Simulation summary

Within OFR2, Al5Cu4Ru in P4/m is found to have a V/N of 12.9 Å³/atom.
Within r2SCAN+D3(BJ), Se (selenium) in C2/c is found to have a V/N of 29.0 Å³/atom. Experiment gives Se (P21/c) a volume of 30.13 Å³/atom (diffraction).
Al4InP5 in Imm2 was studied in PET-OMat-S (machine-learned potential), where its V/N equals 21.8 Å³/atom.
Within rVV10, AuO2F6 in P-1 (at 1 GPa) is found to have a V/N of 12.7 Å³/atom. As measured, AuO2F6 (P-1) at ambient pressure has a volume of 13.06 Å³/atom (diffraction).
Within r2SCAN, Hg3Te4Zn in Amm2 is found to have a V/N of 33.7 Å³/atom.
Within r2SCAN, NbNiSi2 in P4/nmm is found to have a V/N of 13.7 Å³/atom.
Within r2SCAN+D3(BJ), AlCuPdRh in F-43m (+3% biaxial strain parallel to (111)) is found to have a V/N of 13.5 Å³/atom.
Within PET-OMat-S (machine-learned potential), Ir4SrY in F-43m is found to have a V/N of 18.7 Å³/atom.
CoNiSc2Zn2Zr2 in I4mm was studied in MS-B86bl, where its V/N equals 17.2 Å³/atom.
Within HSE06, YSc2AlN4 in Pmmm is found to have a V/N of 11.4 Å³/atom.
Ru2SnZr in Fm-3m (-1% biaxial strain parallel to (001)) was studied in MS-PBEl, where its V/N equals 16.4 Å³/atom.
H6LiLuRu in F-43m was studied in r2SCAN+D3(BJ)-ATM, where its V/N equals 8.3 Å³/atom.
Within HISS, Mg2Pb2S5Sn in R3m (-2.4% [0001] uniaxial strain) is found to have a V/N of 22.2 Å³/atom.
CoPd3 in I4/mmm was studied in PET-OMat-S (machine-learned potential), where its V/N equals 14.4 Å³/atom.
In2NP in P3m1 (-0.75% biaxial strain in the (0001) plane) was studied in HSEsol, where its V/N equals 19.5 Å³/atom.
wolframite-type NiMoO4 in P2/c (+2.4% uniaxial strain along [100]) was studied in PET-OMat-S (machine-learned potential) (remark: not the ground state), where its V/N equals 11.0 Å³/atom.